DFT results

SevenNet-0 (machine-learned potential) predicts that Sr2SnPbO6 (Pmm2) has a minimum optical phonon frequency ω$_{min}$ at the Γ point (imaginary modes negative) of -50.30 1/cm.

RPBE predicts that Ti4FeIr2Cu (R-3m) (remark: doubtful: it includes the strain energy of another functional's geometry) has a formation enthalpy of -0.54 eV/atom.

r2SCAN predicts that Si5Ge3Sn2 (R3m) (+1.2% uniaxial strain along [0001]) has a lattice parameter a of 4.049 Å, a lattice constant c of 50.36 Å, a theoretical density of 4.151 g/cm^3, a mean NN distance of 2.448 Å, a shortest Si nearest-neighbour distance of 2.372 Å and a distance from silicon to the furthest atom in its first coordination sphere of 2.607 Å.

rVV10 gives galena (PbS) (Fm$\bar{3}$m) a mean atomic volume of 27.4 Å³ per atom. Measurements on PbS (Fm-3m) find a volume of 25.86 Å³/atom (120 K, diffraction).

HSE06@PBE gives an atomically thin sheet of ZnO an E$_{vac}$ − E$_{VBM}$ of 5.54 eV.

PET-MAD-S 1.6+D3(BJ) (machine-learned potential) predicts that ScAgF$_{4}$ (R$\bar{3}$m) has a single-crystal elastic constant C44 of 28.78 GPa, a ν$_{VRH}$ of 0.356, a polycrystalline longitudinal elastic wave velocity v$_{l}$ of 5.064 km s⁻¹, a speed of sound (shear waves, polycrystal) of 2.397 km s⁻¹ and a Debye temperature (elastic) of 343.1 K.

PBE gives RbLuSe2 (R-3m) (+1.5% uniaxial strain along [0001]) a mean atomic volume of 30.2 Å³ per atom. Measurements on unstrained RbLuSe2 (R-3m) find a volume of 29.06 Å³/atom (153 K, diffraction).

r2SCAN gives EuCdZnP$_{2}$ (P3m1) (+3% biaxial strain in the (11-20) plane) a maximum local spin moment of 6.520 μ_B.

PBE gives RuRh (P2/m) (+1.5% biaxial strain in the (010) plane) a lattice parameter a of 6.495 Å, a lattice constant b of 2.698 Å, a lattice constant c of 6.509 Å, a theoretical density of 11.92 g/cm^3, a mean NN distance of 2.657 Å and a shortest Rh nearest-neighbour distance of 2.674 Å.

PBE predicts that Nb$_{2}$CSi (Pmmn) has a theoretical density of 6.567 g/cm^3, a mean NN distance of 2.251 Å, a lattice parameter a of 3.125 Å, a lattice constant b of 4.780 Å, a lattice constant c of 7.648 Å and an avg. NN distance at the Nb site (2 neighbors) of 2.146 Å.

rev-vdW-DF2 predicts that ZrCl$_{4}$ (P2/c) has a calculated minimum direct band gap of 3.504 eV.

CHGNet 0.3.0 (machine-learned potential) predicts that VNbSe4 (Cmmm) (+1% biaxial strain in the (001) plane) has a mean atomic volume of 22.7 Å³ per atom.

HSE06+D3(BJ)-ATM gives Ba$_{2}$ScTaO$_{6}$ (P4/mmm) (-3.6% biaxial strain in the (001) plane, other dimensions held) a calculated minimum direct band gap of 2.554 eV. In the lab, unstrained Ba2ScTaO6 (Fm-3m) shows a band gap of 4.66 eV (powder, diffuse reflectance).

PET-OMAD-S (machine-learned potential) gives GeHf5N8 (F-43m) a formation enthalpy of -1.48 eV/atom.

PBE predicts that Hf$_{2}$Ti$_{3}$SiCN$_{3}$ (Imm2) (at 3 GPa) has a mean atomic volume of 12.6 Å³ per atom.

PBEsol predicts that Pb$_{2}$HfTiO$_{6}$ (P4/mmm) (at 5 GPa) has a mean atomic volume of 12.7 Å³ per atom.

LDA predicts that T2-MgAl$_{2}$C$_{2}$ (-0.8% biaxial strain in the (11-20) plane) has a mean atomic volume of 11.0 Å³ per atom. In the lab, unstrained MgAl2C2 (P-3m1) shows a volume of 11.49 Å³/atom (298 K, diffraction).

WC predicts that InGa$_{2}$As$_{2}$Bi (P3m1) (on the lattice of InGa2As2Sb) has an electronic density of states near the Fermi level (within about 0.2 eV) of 0.159 states/eV per atom.

PBE predicts that Mg$_{2}$CdZn$_{2}$O$_{5}$ (R3m) (R3m order with 10% unlike pairs) has a mean atomic volume of 13.2 Å³ per atom.

MACE-MPA-0 (machine-learned potential) predicts that rock-salt YBi (Fm-3m) has a K$_{0}$ of 52 GPa.

SevenNet-l3i5 (machine-learned potential) predicts that Pb$_{2}$ZrNbO$_{6}$ (P4mm) (remark: without LO-TO splitting) has an ω$_{max}$(Γ) of 633 1/cm.

PBEsol predicts that rhombohedral LiNbO$_{3}$ (R3c) (+3% biaxial strain in the (11-20) plane) has an energy difference ΔE with respect to the unstrained lattice of 12.71 meV atom⁻¹ and a mean in-plane stress σ$_{∥}$ (positive = tensile) of 6.519 GPa.

LAK predicts that Ti$_{3}$CN$_{2}$ (Immm) has an electronic density of states near the Fermi level (within about 0.2 eV) of 0.350 states/eV per atom.

PBEsol predicts that CO$_{2}$ (Ima2) has a calculated energy gap of 7.01 eV.